compound  symmetry  system  method  remark  result  experiment
scheelite zirconium germanate  -  -  rigid-ion Morse (force field)  -  volume 10.5 Å³/atom  volume = 10.41 Å³/atom (diffraction)
Rh8Ti  I4/mmm  (110) face, slab thickness = 11.4 Å  PET-OMAD-S (machine-learned potential)  -  surface energy 2.34 J/m2  -
La2FeSnO6  R-3  -  HSEsol  not the ground state  net magnetic moment 0.40 μB/atom  -
CaCu2AlS4  I-42m  -  rMS-RPBEl  -  density of states within about 0.4 eV of the Fermi level 0.362 states/eV per atom  -
Co3ZrSc2  P4/mmm  -  DFT (PBEsol)  -  transverse speed of sound in a polycrystal 2.992 km/s; elastic Debye temperature 403.5 K  -
ZnSr2Ba  P4mm  (110) face, slab thickness = 8.5 Å  r2SCAN+SOC  -  work function 2.55 eV  -
ZrAuAgK2Te4  C222  -  DFT (PBEsol)  -  longitudinal speed of sound in a polycrystal 2.565 km/s; transverse speed of sound in a polycrystal 1.302 km/s; elastic Debye temperature 137.1 K  -
MnPdTe4  C2/m  (010) surface, 6.0 Å film  DFT (PBEsol)  -  surface energy 0.68 J/m2  -
BiYO3  Pna21  -  DFT (PBEsol)  -  volume 15.1 Å³/atom  -
AlNaSe2  C2/c  -  SCAN  -  calculated smallest direct gap 3.255 eV  -
La3Al2I2  P-1  neutral Al vacancy (9-fold site), 28-atom cell  HSE06 hybrid DFT  -  density of states within about 0.4 eV of the Fermi level 0.566 states/eV per atom  -
AgFeI4  I-4  neutral Fe vacancy, 30-atom cell  PBEsol+SOC  not the ground state; doubtful: the moment doesn't fit the electron count, so bands are partly filled on this k-mesh  net spin moment of the cell 18.73 μB; largest spin moment on one atom 3.424 μB; largest orbital moment on one atom, in size 0.127 μB  -